PBE gives monoclinic BaMoP₂O₈ [C2/m] a largest spin moment on one atom of 1.612 μB. As measured, BaMoP2O8 (C2/m) has an ordered moment of 1.42 μB (monoclinic yavapaiite-type, for Mo, 1.5 K, neutron powder diffraction).
PBEsol gives hexagonal AgRu [P6̄m2] a lowest optical phonon at the zone centre (negative if imaginary) of 90.28 cm⁻¹.
GFN1-xTB (tight binding) gives hexagonal W₂MoTaS₈ [P6̄m2] a density of states within about 0.4 eV of the Fermi level of 0.231 states/eV per atom, a shear modulus (Hill average) of 28.91 GPa, a Young's modulus (Hill average) of 74.80 GPa, an elastic constant C11 of 176.3 GPa, an elastic constant C12 of 43.42 GPa and an elastic constant C13 of 13.85 GPa.
MACE-MPA-0 (machine-learned potential) predicts that trigonal Ga₃P₂Sb [P3m1] (on the lattice of In3P2Sb) has an elastic constant C44 of 21.93 GPa, a Poisson's ratio (Hill average) of -0.012, a longitudinal speed of sound in a polycrystal of 3.461 km/s, a transverse speed of sound in a polycrystal of 2.461 km/s and an elastic Debye temperature of 256.6 K.